Computed values

crystal & space group & system & theory & volume per atom [A^3/atom] & lab value \\
\hline
LaCaAsS & R3m & - & PET-MAD-S 1.6 (machine-learned potential) & 26.8 & - \\
Ti5Ru & Cmmm & - & MACE-MPA-0 (machine-learned potential) & 16.1 & - \\
TlScTe₂ & R3̄m & - & DFT-r2SCAN & 31.9 & - \\
BaSrAuP & F-43m & - & DFT-HSE06 & 28.7 & - \\
YRu2GeSi & I4mm & +3% biaxial strain in the (001) plane & DFT-HSE06 & 17.5 & - \\
HgRuMo & I4mm & - & optB88-vdW & 17.4 & - \\
GaAl₂Zn₆V₃ & C2/m & under 8 GPa & HISS & 13.0 & - \\
Al₅P₃Bi₂ & R3m & - & DFT-r2SCAN & 24.7 & - \\
Bi₃AuCu₂Sr₆ & Immm & - & BEEF-vdW & 32.9 & - \\
SnSi3 & P-6m2 & - & DFT-PBEsol & 23.2 & - \\
Ga₂AgPt₂ & P3̄m1 & - & TM & 16.9 & - \\
Cu₂WTi₅ & I4/mmm & - & rev-vdW-DF2 & 15.2 & - \\
SnHfSi₂O₈ & I4̄m2 & - & DFT-r2SCAN & 10.7 & - \\
CsNCO & R3m & - & DFT-PBEsol & 26.4 & - \\
ZnAg₂Sc & Fm3̄m & - & DFT-r2SCAN & 17.4 & - \\
RbNaMgO2 & C2/c & -1.5% biaxial strain in the (001) plane & DFT-r2SCAN & 15.5 & - \\
CuPt₂Y₂ & Immm & - & PET-OMat-S (machine-learned potential) & 20.4 & - \\
Rh₃AsP & I2₁2₁2₁ & +1.6% (100) biaxial strain & DFT-r2SCAN & 14.8 & - \\
full-Heusler AlFe₂Ta & - & +0.8% (110) biaxial strain & mBEEF & 12.5 & - \\
CsBrF₂ & Pnnm & under 8 GPa & DFT-PBEsol & 19.2 & - \\
ordered SnZr₀.₅Ti₀.₅S₂Se₂ & C2/m & - & optB88-vdW & 24.4 & - \\
PbCdO₃ & R3̄ & - & DFT (LDA) & 13.6 & - \\
In₂BiLaO₆ & Imm2 & - & optB88-vdW & 14.7 & - \\
SnTi₂ & P6₃/mmc & under 12 GPa & DFT-HSE06 & 16.6 & SnTi2 (P63/mmc) at ambient pressure: volume 17.81 Å³/atom (diffraction) \\
HgMnCl₂ & C2/m & +2.4% (010) biaxial strain & DFT-r2SCAN & 28.2 & - \\
CdAlSbSe & R3m & - & DFT-r2SCAN & 29.1 & - \\
PtCa₄ & Pm3̄m & - & DFT-PBEsol & 34.9 & - \\
GeSb₂SeTe₃ & R3m & - & DFT (LDA) & 28.0 & - \\
GaLiGe & F4̄3m & - & optB88-vdW & 18.6 & GaLiGe (P63mc): volume 17.07 Å³/atom (diffraction) \\
PtSe & R3m & +2% (0001) biaxial strain & DFT-r2SCAN & 19.6 & - \\
Ag₃CaSi₂ & Cmmm & - & r²SCAN+D3(BJ)-ATM & 18.4 & - \\
Ni₄MnEr & F4̄3m & - & DFT-r2SCAN & 13.4 & - \\